DFT results

Experimentally, unstrained CuGaSSe (I-42d) has a band gap of 2.08 eV (experimental value quoted from Samanta). Within PBE0, CuGaSSe (I2_12_12_1, #24) (constrained to the CuInSSe lattice) is found to have a theoretical VBM–CBM gap of 1.85 eV.